Mn2BaSb2 (space group I4/mmm, No. 139), -2.4% uniaxial strain along [110] / MACE-MPA-0 (machine-learned potential) (remark: not the ground state) / volume 26.0 Å³/atom
lead(II) zirconate (space group P4mm, No. 99), -1% biaxial strain in the (001) plane / DFT-PBEsol / volume 14.3 Å³/atom; vs expt.: unstrained PbZrO3 (Pbam): volume = 14.25 Å³/atom (300 K, diffraction)
wurtzite GaSb (space group P63mc) / MACE-MPA-0 (machine-learned potential) / volume 29.7 Å³/atom
CoRu6Tb4Ge6 (space group Im-3m, No. 229) / DFT-PBE / volume 17.2 Å³/atom